Calculated properties

1. PdSb (space group P63/mmc), initial structure: wurtzite: GGA-PBE E_form -0.17 eV/atom
2. Ag (space group Fm-3m): DFT-LDA near-Fermi-level density of states (DOS, window half-width ≈ 0.2 eV) 0.264 states/eV per atom, ⟨vF⟩ 14.19 10⁵ m/s
3. Al4PAs3 (space group Cm), ordered Cm structure with 42% unlike-atom pairs: GFN1-xTB (tight binding) volume 21.5 Å³/atom
4. AgCrS2 (space group R3m), +2% biaxial strain in the (0001) plane, other dimensions held: HSEsol maximum site-projected spin moment 2.827 Bohr magnetons [lab value: unstrained AgCrS2 (R3m): ordered moment = 2.66 μB (for Cr, 1.5 K, neutron powder diffraction)]